DFT results

- Y₂WO₆ in P4₂/mnm, Ca incorporated on the Y sublattice, 1 in 8: DFT (PBEsol) calculated largest Eg near the Fermi energy 2.736 eV, calculated HOMO-LUMO energy gap ΔEHL 0.000 eV
- tetragonal GeS2 in I-42d, neutral Xe interstitial, 30-atom cell: DD-RSH-CAM calculated largest Eg near the Fermi energy 3.673 eV, calculated HOMO-LUMO energy gap ΔEHL 3.673 eV; vs experiment: undoped GeS2 (amorphous): optical gap = 3.07 eV (298 K, Tauc gap)
- Sc₃In₃Al₂N₈ in C2, Hf incorporated on the Sc sublattice (site 3 of 3), 1 in 6: hybrid DFT (HSE06) calculated largest Eg near the Fermi energy 2.987 eV, calculated HOMO-LUMO energy gap ΔEHL 0.000 eV
- Na₄MoN₂O₂ in P1̄: PBE0 calculated largest Eg near the Fermi energy 4.202 eV, calculated HOMO-LUMO energy gap ΔEHL 4.202 eV
- Pb₄Sn₃S₅Se₂ in Cm: HISS calculated largest Eg near the Fermi energy 0.417 eV, calculated HOMO-LUMO energy gap ΔEHL 0.417 eV
- wolframite-type GaTaO₄, Ni incorporated on the Ga sublattice, 12.5% Ni: DD-r²SCANH (remark: doubtful) calculated largest Eg near the Fermi energy 2.827 eV; vs experiment: undoped GaTaO4 (P2/c): band gap = 4.61 eV (powder, diffuse reflectance)
- Sr₂CrN₃ in P1̄, La incorporated on the Sr sublattice (site 1 of 2), 1 in 12: optPBE-vdW calculated largest Eg near the Fermi energy 0.856 eV, calculated HOMO-LUMO energy gap ΔEHL 0.000 eV
- 2H-MoTe₂ in P6₃/mmc: rVV10 calculated largest Eg near the Fermi energy 0.674 eV, calculated HOMO-LUMO energy gap ΔEHL 0.674 eV; vs experiment: band gap = 1.0 eV (2H, bulk, indirect)
- Pb3SSeTe in P3m1, Bi substituting for Se (site 2 of 2), 1 in 6: HSE12 calculated largest Eg near the Fermi energy 0.653 eV, calculated HOMO-LUMO energy gap ΔEHL 0.000 eV
- RbZnI₃ in C2/m: HISS calculated largest Eg near the Fermi energy 4.548 eV, calculated HOMO-LUMO energy gap ΔEHL 4.548 eV
- AlB4N5 in Imm2, As substituting for N (next to 3 B), 1 in 25: r²SCAN+D4 (remark: doubtful: the cell isn't fully relaxed) calculated largest Eg near the Fermi energy 3.254 eV, calculated HOMO-LUMO energy gap ΔEHL 3.254 eV
- ZnSiO₃ in Ibam, Se incorporated on the Si sublattice, 1 in 8: DFT (PBEsol) calculated largest Eg near the Fermi energy 3.507 eV, calculated HOMO-LUMO energy gap ΔEHL 3.507 eV
- ZnGaAlS4 in I-4, Cu substituting for Zn, 1 in 5: hybrid DFT (HSE06) calculated largest Eg near the Fermi energy 2.458 eV, calculated HOMO-LUMO energy gap ΔEHL 1.220 eV, total spin moment ms of the cell 1 μ_B, highest spin moment of any atom 0.521 μ_B
- CaMo₂O₄ in Imma, W incorporated on the Mo sublattice, 1 in 8: GAM calculated largest Eg near the Fermi energy 0.674 eV, calculated HOMO-LUMO energy gap ΔEHL 0.674 eV
- Sr₃AlO₄H in I4/mcm, S incorporated on the O sublattice, 1 in 16: hybrid DFT (HSE06) calculated largest Eg near the Fermi energy 5.396 eV, calculated HOMO-LUMO energy gap ΔEHL 5.396 eV
- Zr3GeO8 in I-42m, Pd substituting for Zr (4-fold site), 1 in 12: HSEsol calculated largest Eg near the Fermi energy 3.187 eV, calculated HOMO-LUMO energy gap ΔEHL 3.187 eV